Simulation summary

Formula, Symmetry, Case, Method, Volume [Å³ per atom], experimental value
tetragonal Cu2Se4SnZn, "I-42m, no. 121", -, PET-OMAD-S (machine-learned potential), 22.6, volume 22.93 Å³/atom (diffraction)
CuPS3, P42/mnm, -, r2SCAN+D4, 20.4, -
monoclinic Ba2PbSe4Sr, "P2/m, no. 10", -, vdW-DF-cx, 32.5, -
rhombohedral Cu3Pt2, "R-3m, no. 166", +2.4% isotropic strain within the (0001) plane, vdW-DF3-opt1, 13.5, -
monoclinic AgBiLiLuTe4, "P2/m, no. 10", -, PBEsol, 27.7, -
orthorhombic BiGaO4, "Cmmm, no. 65", -, HISS, 11.3, -
orthorhombic CSi6Sn3, "Imm2, no. 44", under 4 GPa, vdW-DF2, 22.9, -
CrB-type BNi, -, -, TM, 7.8, volume 8.02 Å³/atom (diffraction)
orthorhombic Pb3Rh5, "Cmmm, no. 65", -, r²SCAN, 17.2, -
LiScPtSi, F-43m, -2% biaxial strain in the (001) plane, WC, 14.4, -
tetragonal As2GeMg, "I-42d, no. 122", under 2 GPa, HISS+SOC, 23.6, -
monoclinic Mo10TaTi, "C2/m, no. 12", -, MACE-MPA-0 (machine-learned potential), 15.9, -
cubic BaCa, "Fd-3m, no. 227", -, LDA, 44.4, -
BaCa3Pb8, R32, -, LDA, 35.1, -
rhombohedral AlIn7Sb8, "R3m, no. 160", -, PET-MAD-S 1.6+D3(BJ) (machine-learned potential), 33.7, -
rhombohedral GePb3Si10, "R3m, no. 160", -, PBEsol, 23.8, -
AlB2-type B2Ta, "P6/mmm, no. 191", under uniaxial strain of -1% in the [11-20] direction, PET-MAD-S 1.6 (machine-learned potential), 9.1, unstrained B2Ta (P6/mmm): volume 8.93 Å³/atom (diffraction)
tetragonal Cs2KRbS2, "P-4m2, no. 115", -, MACE-MPA-0 (machine-learned potential), 42.3, -
LaAuZnAs2, P3m1, -, r2SCAN+D3(BJ)-ATM, 22.5, -
orthorhombic Hg4SSeTe2, "Amm2, no. 38", -, PBEsol, 30.7, -
tetragonal Cs2F5Fe, "P4/mmm, no. 123", -, MACE-MPA-0+D3(BJ) (machine-learned potential), 23.5, -
rhombohedral PbSSeSr, "R3m, no. 160", -, r²SCAN, 28.8, -
NaLi3Be2S4, Cm, at 2 GPa, r²SCAN, 15.1, -
monoclinic AlB3Ga2N2P4, "Cm, no. 8", +0.75% isotropic strain within the (001) plane, r²SCAN, 13.3, -
orthorhombic BGa2N2P, "Imm2, no. 44", under uniaxial strain of -1% in the [001] direction, PET-MAD-S 1.6 (machine-learned potential), 11.5, -
Sc2Zr2FeRuCo2, I4mm, -, PBEsol, 15.4, -
tetragonal BaNa2O4Sn, "I-42m, no. 121", -, r²SCAN, 16.0, -
cubic CdTe4Zn3, "P-43m, no. 215", -, LDA, 28.8, -
RbAgSe, P4/nmm, -, HSE06, 28.6, -
ScPtCu2, P4/mmm, at 10 GPa, PET-OMat-S (machine-learned potential), 14.0, -
TiW3, P4/mmm, -, SOGGA, 15.5, -
tetragonal Al2As3B, "I-4m2, no. 119", +1.5% isotropic strain within the (001) plane, r²SCAN, 20.1, -